Task: estimate the r2SCAN result for Cu4Si2Se5S (Cm).
Answer: V/N 20.1 Å³/atom

Q: What does PBEsol give for MgHgZn2Se4 (I-4, #82)?
A: The V/N is 24.7 Å³/atom.

Task: estimate the PBEsol result for BaRuPtO6 (P312).
Answer: V/N 14.8 Å³/atom

Q: What does HSE06 give for Fe4Co4Si3Ge (Pm)?
A: The V/N is 11.8 Å³/atom.

Q: What does HSE06 give for In2Ga6As3PSb4 (Fmm2, #42)?
A: The V/N is 26.8 Å³/atom.

Q: What does PBEsol give for NbRh3 (Pm-3m, #221)?
A: The V/N is 14.2 Å³/atom.
Experimentally, NbRh3 (Pm-3m) has a volume of 14.34 Å³/atom (diffraction).

Q: What does r2SCAN give for HgGa4As4S (R3m, #160)?
A: The V/N is 23.3 Å³/atom.

Task: estimate the r2SCAN result for In2Pd4SnSbBi2 (Cm, #8).
Answer: V/N 22.7 Å³/atom